Simulation summary

- CsH2PO4 [P21/m]: AM05 computed E_g (direct) 5.42 eV
- Rb3Nb2AsSe11 [Cc]: r²SCAN+D3 V/N 29.1 Å³ per atom; vs measured: volume = 29.12 Å³/atom (diffraction)
- FeOCl [Pmmn]: r2SCAN computed E_g (direct) 1.42 eV
- cubic SrTiO3 [Pm-3m]: r²SCAN+D3 B_0 194 GPa; vs measured: bulk modulus = 174.1 GPa (adiabatic)
- Pd2HfGa [Fm-3m]: vdW-DF2 unit cell dimension a 6.603 angstrom
- beryl (Be3Al2Si6O18): revPBE+D3 V/N 11.9 Å³ per atom; vs measured: volume = 11.63 Å³/atom (diffraction)
- Ni3B [Pnma]: LDA E_f -0.32 eV per atom; vs measured: formation enthalpy = -88.9 kJ/mol (orthorhombic, 298 K)
- monoclinic CrS: PBEsol (remark: in its own antiferromagnetic order) magnetic moment 0.00 μB/atom
- Co3Al2Si3O12 [Ia-3d]: r2SCAN elastic tensor component C33 318 GPa, elastic tensor component C44 92.2 GPa, elastic tensor component C66 92.2 GPa
- NaVSi2O6 pyroxene: PBE+D3 (remark: in its own antiferromagnetic order) magnetic moment 0.00 μB/atom
- ErPdBi [F-43m]: LAK elastic tensor component C33 117 GPa, elastic tensor component C44 40.5 GPa, elastic tensor component C66 40.5 GPa
- rock-salt NiO: RPBE G_iso 71.2 GPa, Young's modulus of a randomly oriented polycrystal 188 GPa, isotropic Poisson's ratio 0.319, elastic tensor component C11 300 GPa, elastic tensor component C12 110 GPa, elastic tensor component C13 110 GPa; vs measured: shear modulus = 84 GPa (298 K, fully dense), Young's modulus = 231.9 GPa (single crystal, 298 K), Poisson's ratio = 0.28 (single crystal, 298 K), C11 = 344.6 GPa (bunsenite, single crystal, 298 K), C12 = 125 GPa (NaCl-type, 296 K)